According to DFT (r2SCAN), HgZn2SSe2 [I-4m2] has a hole mass (harmonic mean over directions) of 0.217 m_e.

At the hybrid DFT (HSE06) level, K2PbSeTe [P21/m] shows a mean electron effective mass of 0.38 m_e.

At the HSEsol+SOC level, HfW3C4 [C2/m] shows a theoretical band gap of 0.0 eV.

At the r2SCAN+SOC level, the (110) face of Y2AgSe [Cmcm, #63] (d_slab = 3.9 Å) shows a density of states within about 0.2 eV of the Fermi level of 1.070 states/eV per atom.

According to DFT (r2SCAN), substitutional cadmium on the iron site (CdFe) in CuFeI4 [C2, #5] (on 1 of 6 sublattice sites) has a net spin moment of the cell of 4 μB and a largest spin moment on one atom of 3.714 μB.

According to OFR2, substitutional phosphorus on the aluminum site (PAl) in delafossite AgAlO2 [R-3m, #166] (on 1 of 7 sublattice sites) has a theoretical widest gap near the Fermi level of 0.754 eV and a theoretical gap between filled and empty levels of 0.000 eV. When undoped AgAlO2 (R-3m) is measured, the optical gap is 3.6 eV (powder, diffuse reflectance).

According to DFT (r2SCAN), substitutional sulfur on the tellurium site (STe) (next to 3 Cu and 1 Sn) in Cu2SnTe3 [Cm, #8] (on 1 of 15 sublattice sites) has a substitution energy of -0.3 eV.

At the DFT (r2SCAN) level, the (111) face of AuAg3In8 [Pm-3m, #221] (d_slab = 7.6 Å) shows a work function of 4.0 eV.

According to DFT (r2SCAN), the (100) surface of Sr2Ag2Ga [C2/c] (10.0 Å film) has a mean distance to the nearest neighbour of 2.909 Å, a distance between the film's outermost nuclei of 8.321 Å and a shortest distance between two atoms of 2.689 Å.

At the PBEsol+DMFT level, TiTaW2 [Imm2, #44] shows a theoretical band gap of 0.0 eV.

According to DFT (PBEsol), In6P2As3Sb [P2/m] (remark: without LO-TO splitting) has a highest zone-center phonon frequency of 211 cm-1.

According to MVS, the (100) surface of YCu2Zn [Pnma] (6.8 Å film) has a work function of 4.1 eV.

According to vdW-DF-cx, neutral antisite nickel on the silver sublattice (NiAg) in NiAgS4 [P2/c, #13] (24-atom simulation cell) has a density of states within about 0.4 eV of the Fermi level of 0.500 states/eV per atom.

At the DFT (PBEsol) level, the (11-20) face of Li3SmBi2 [P-3m1, #164] (d_slab = 9.4 Å) shows a surface energy of 0.7 J/m2.

According to hybrid DFT (HSE06), the (100) face of CsK2OsO4 [I-4m2, #119] (d_slab = 9.6 Å) has a largest spin moment on one atom of 0.424 μB.

At the BEEF-vdW level, NiFe2Se4 [C2/m, #12] (remark: doubtful: it includes the strain energy of another functional's geometry) shows a formation energy of -0.2 eV/atom.

At the DFT (r2SCAN) level, a neutral missing platinum atom (VPt) (site 5 of 5) in TaNbPt14 [P4/mmm, #123] (32-atom supercell, elemental reference states) shows a formation energy of 1.4 eV.

At the DFT (r2SCAN) level, substitutional tin on the phosphorus site (SnP) in chalcopyrite-type CuPN2 (on 1 of 10 sublattice sites) shows a lattice constant a of 4.491 Å, a lattice constant c of 7.873 Å, a mean distance from the doped site to its 4 nearest neighbours of 2.005 Å and a change in volume per atom of 3.732 %.

According to DFT (PBEsol), a neutral missing hafnium atom (VHf) (site 2 of 3) in Hf6C5 [R-3m, #166] (supercell size: 33 atoms, chemical potential limit: C-rich) has a formation energy of 2.7 eV.

According to DD-RSH-CAM, substitutional sulfur on the bromine site (SBr) in Ba2AuO2Br [R-3m, #166] (on 1 of 4 sublattice sites) (remark: doubtful: the run may have ended in a false, metastable or unconverged electronic or spin state) has a theoretical widest gap near the Fermi level of 3.866 eV and a theoretical gap between filled and empty levels of 0.000 eV.

According to HISS, the (100) surface of UPS [P4/nmm] (3.7 Å film) has a net magnetic moment of 0.9 μB/atom.

According to MVS, the (001) face of Hf2RuAu6 [C2/m, #12] (d_slab = 18.5 Å) has a theoretical band gap of 0.0 eV.

According to DFT (PBEsol), the (11-20) surface of CaPdSeO6 [P312] (7.5 Å film) has a surface energy of 1.4 J/m2.

According to DFT (r2SCAN), a neutral boron interstitial defect (B_i) in TiMo2Al2 [P4/mbm, #127] (30-atom supercell, elemental reference states) has a formation energy of 0.2 eV.

According to DFT (r2SCAN), C4N2H12Br [P21/c] has a lattice constant a of 6.041 Å, a lattice constant b of 12.52 Å, a lattice constant c of 9.374 Å, a density of 1.597 g/cm³, a mean distance to the nearest neighbour of 1.140 Å and a β of the conventional cell of 99.80 °.

At the hybrid DFT (HSE06) level, Pt substituting for Ni in HfZrNi2Ge4 [P4mm] (1 in 8) shows a substitution energy of -0.3 eV.

According to HSEsol, Ga4As3Bi [P-43m, #215] has a theoretical gap between filled and empty levels of 0.166 eV.

At the optB88-vdW level, substitutional aluminum on the tin site (AlSn) (site 2 of 3) in Sn3Ge4Se2Te5 [Cm, #8] (on 1 of 9 sublattice sites) (remark: doubtful: it includes the strain energy of another functional's geometry) shows a substitution energy of 0.3 eV.

At the hybrid DFT (HSE06) level, the (10-10) surface of PdAg3 [P63/mmc] (9.8 Å film) shows a work function of 4.4 eV.

At the hybrid DFT (HSE06) level, Tl substituting for Cd in CdP2 [Pna21] (1 in 8) shows a theoretical widest gap near the Fermi level of 1.299 eV and a theoretical gap between filled and empty levels of 0.000 eV. As measured, undoped CdP2 (P43212) has a band gap of 2.02 eV (single crystal, 293 K).

At the r2SCAN+D3(BJ)-ATM level, GaAl3As4 [Cm, #8] shows a theoretical widest gap near the Fermi level of 1.759 eV and a theoretical gap between filled and empty levels of 1.759 eV. Experimentally, Ga0.25Al0.75As (alloy, F-43m) has a band gap of 2.0 eV (300 K, indirect, Schottky barrier photoresponse).

At the DFT (PBEsol) level, a neutral missing manganese atom (VMn) in Yb2MnSe4 [Fd-3m, #227] (28-atom supercell, elemental reference states) (remark: doubtful) shows a formation energy of 2.5 eV.